DFT results

DFT (PBEsol) run on LuSi (Cmcm, No. 63) (remark: without LO-TO splitting) finished: ω_max(Γ) = 369 cm^-1
DFT (PBEsol) run on Br3ClCs2Pd (Amm2, No. 38) (remark: without LO-TO splitting) finished: ω_max(Γ) = 304 cm^-1
MACE-MPA-0 (machine-learned potential) run on FeIrLaSi2 (I-4m2, No. 119) (remark: without LO-TO splitting) finished: ω_max(Γ) = 382 cm^-1
MACE-MPA-0 (machine-learned potential) run on Co2Ge2Lu (I4/mmm, No. 139), -1.5% strain applied along the [001] axis (remark: without LO-TO splitting) finished: ω_max(Γ) = 274 cm^-1
DFT (PBEsol) run on marcasite-type NiSb2 (remark: without LO-TO splitting) finished: ω_max(Γ) = 245 cm^-1
PET-MAD-S 1.6 (machine-learned potential) run on CN2Nb2V (I4/mmm, No. 139) (remark: without LO-TO splitting) finished: ω_max(Γ) = 786 cm^-1
DFT (PBEsol) run on AlGa3Se4Te2 (Cm, No. 8) (remark: without LO-TO splitting) finished: ω_max(Γ) = 385 cm^-1
PET-MAD-S 1.6 (machine-learned potential) run on AlCTa2 (R-3m, No. 166) (remark: without LO-TO splitting) finished: ω_max(Γ) = 639 cm^-1
HSE06 hybrid DFT run on ZnIr2Sn2 (P-3m1) (remark: without LO-TO splitting) finished: ω_max(Γ) = 202 cm^-1
r2SCAN meta-GGA run on CsLiMgO2 (C2/m, No. 12) (remark: without LO-TO splitting) finished: ω_max(Γ) = 581 cm^-1
DFT (PBEsol) run on WMn2Si (Fm-3m) (remark: without LO-TO splitting) finished: ω_max(Γ) = 343 cm^-1
r2SCAN meta-GGA run on O6Pd2Zr (P-31m, No. 162), +0.5% strain applied along the [1-100] axis (remark: without LO-TO splitting) finished: ω_max(Γ) = 726 cm^-1
HSE06 hybrid DFT run on MgHfZnGa (Pmmm), +2.25% biaxial strain in the (010) plane, other dimensions held (remark: without LO-TO splitting) finished: ω_max(Γ) = 278 cm^-1
HSE06 hybrid DFT run on NiSn (P6_3/mmc, No. 194), +0.75% strain applied along the [0001] axis (remark: without LO-TO splitting) finished: ω_max(Γ) = 257 cm^-1
HSE06+D3 run on epsilon-InSe, uniaxially strained by +2.4% along [0001], zero transverse strain (remark: without LO-TO splitting) finished: ω_max(Γ) = 229 cm^-1 [observed: unstrained InSe (P-6m2): highest zone-centre phonon 226 cm⁻¹ (Raman scattering)]
PET-OMAD-S (machine-learned potential) run on Ga3IrRh2Sc3 (P-62m, No. 189) (remark: without LO-TO splitting) finished: ω_max(Γ) = 259 cm^-1
HSE06 hybrid DFT run on SrNiZn2 (R3m), on the lattice of SrNiCu2 (remark: without LO-TO splitting) finished: ω_max(Γ) = 246 cm^-1
r²SCAN+D3(BJ) run on Au2F8Mg (C2/m, No. 12), (001) plane strained biaxially by -3% (remark: without LO-TO splitting) finished: ω_max(Γ) = 652 cm^-1
DFT-LDA run on GaLiPdTi (F-43m, No. 216) (remark: without LO-TO splitting) finished: ω_max(Γ) = 433 cm^-1
DFT (PBEsol) run on Co2HfIn (Fm-3m, No. 225) (remark: without LO-TO splitting) finished: ω_max(Γ) = 212 cm^-1
GFN1-xTB (tight binding) run on Al3AsP2 (P-4m2, No. 115) (remark: without LO-TO splitting) finished: ω_max(Γ) = 425 cm^-1
PET-OMAD-S (machine-learned potential) run on Lu3P6YZr2 (Amm2, No. 38), (010) biaxial strain, ε∥ = +1.5%, ε⊥ = 0 (remark: without LO-TO splitting) finished: ω_max(Γ) = 338 cm^-1
DFT (PBEsol) run on AlGaIn2Se4 (C2, No. 5) (remark: without LO-TO splitting) finished: ω_max(Γ) = 370 cm^-1
r2SCAN meta-GGA run on GeH6K2 (Fm-3m, No. 225), constrained to the K2SiH6 lattice (remark: without LO-TO splitting) finished: ω_max(Γ) = 1717 cm^-1
HSE06 hybrid DFT run on AgAlHg2Te4 (I-42m, No. 121), under an applied pressure of 3 GPa (remark: without LO-TO splitting) finished: ω_max(Γ) = 325 cm^-1
PET-OMat-S (machine-learned potential) run on La3InS (Pm-3m) (remark: without LO-TO splitting) finished: ω_max(Γ) = 346 cm^-1
r2SCAN meta-GGA run on NiAs-type ScTe (remark: without LO-TO splitting) finished: ω_max(Γ) = 212 cm^-1
GFN1-xTB (tight binding) run on MoIr7 (Fm-3m) (remark: without LO-TO splitting) finished: ω_max(Γ) = 134 cm^-1
PET-OMat-S (machine-learned potential) run on AgCu2SbTe4 (I-42m), at 2 GPa (remark: without LO-TO splitting) finished: ω_max(Γ) = 183 cm^-1
DFT (PBEsol) run on MgZr3 (I4/mmm), -0.75% biaxial strain in the (001) plane (remark: without LO-TO splitting) finished: ω_max(Γ) = 275 cm^-1
DFT (PBEsol) run on C3GeSi3Sn (R3m, No. 160) (remark: without LO-TO splitting) finished: ω_max(Γ) = 816 cm^-1
DFT (PBEsol) run on InNi3 (Pm-3m, No. 221) (remark: without LO-TO splitting) finished: ω_max(Γ) = 257 cm^-1